Computed values

orthorhombic TiNb$_3$S$_6$(100) surface in No. 51 by r2SCAN+rVV10 => surface energy 1.10 J m⁻²
trigonal Bi$_2$Mg$_6$O$_9$ in No. 147 by r²SCAN => enthalpy of formation -2.37 eV atom⁻¹
anticotunnite Na$_2$S by HSE => calculated smallest valence-to-conduction band separation at the same k-point 3.23 eV
cubic La$_3$SnC(100) surface in No. 221 by r²SCAN => surface energy 0.76 J m⁻²
orthorhombic BaCu$_{11}$Al$_2$ in No. 72 by r²SCAN => crystal density 7.31 g/cm³, decomposition energy ΔE$_d$ (compound minus competing phases) 24 meV atom⁻¹, cohesive energy 3.82 eV atom⁻¹, DOS at E$_F$ 0.41 per eV per atom
GeSe in R3m by HSE06+D3 => calculated smallest valence-to-conduction band separation at the same k-point 0.87 eV, calculated E$_g$ (with SOC) 0.50 eV, crystal density 5.27 g/cm³, decomposition energy ΔE$_d$ (compound minus competing phases) 40 meV atom⁻¹; vs experiment: GeSe (Pnma): smallest direct gap 1.15 eV (single crystal, room-temperature absorption), band gap 1.2 eV (optical); GeSe (orthorhombic, Pnma): density 5.6 g/cm³ (298 K)
hexagonal Y$_7$HfB$_{16}$ in No. 191 by r²SCAN => shear modulus 167 GPa, Young modulus 381 GPa
trigonal Lu$_2$O$_2$S in No. 164 by r²SCAN => crystal density 8.95 g/cm³, decomposition energy ΔE$_d$ (compound minus competing phases) -96 meV atom⁻¹, cohesive energy 6.92 eV atom⁻¹; vs experiment: density 8.9 g/cm³